Computed values

$\mathrm{Hg_{Al}}$ in D019 Ti$_{3}$Al (sublattice concentration 1/12) was studied in AM05, where its calculated gap between the highest occupied and lowest unoccupied levels equals 0.000 eV. cubic La$_{3}$RhIn$_{4}$ (Im$\bar{3}$m, no. 229) was studied in HSE06, where its calculated band gap E$_{g}$ equals 0.00 eV. Within HSE06, neutral $\mathrm{V_{W}}$ in tetragonal Ta$_{4}$WRu$_{3}$ (I4/mmm, no. 139) (32-atom cell, μ$_{i}$ = μ$_{i}$(pure element)) (remark: doubtful: it includes the strain energy of another functional's geometry) is found to have a defect formation energy of 1.71 eV. Within r2SCAN, the (11-20) surface of PtPd2Au (C2/m) (5.6 Å film) is found to have a specific surface energy of 1.73 J/m^2. Within HISS+SOC, a (101) film of RhAu$_{4}$ (approximately 10 Å thick, {531} in cubic notation) (remark: doubtful) is found to have a density of electronic states g(E) within roughly 0.2 eV on either side of the Fermi level of 0.267 states/eV per atom. In the lab, VCl3 (R-3) shows a band gap of 2.08 eV (film, 1 layer, 4.3 K, scanning tunnelling spectroscopy). Within HSE06+D3(BJ), a neutral Cu interstitial in VCl3 (P-31m) (24-atom cell) (remark: doubtful) is found to have a calculated maximum bandgap in the neighbourhood of the Fermi energy of 1.611 eV. The (11-20) surface of hexagonal CsVCl3 (P63/mmc) (10.8 Å film) was studied in PBEsol (remark: not the ground state), where its max. atomic spin moment m$_{s}$ equals 1.891 Bohr magnetons. Within PBEsol, Cu substituting for Cd in Mg2CdZnO4 (I-42m) (1 in 8) is found to have a calculated maximum bandgap in the neighbourhood of the Fermi energy of 0.651 eV and a calculated gap between the highest occupied and lowest unoccupied levels of 0.000 eV.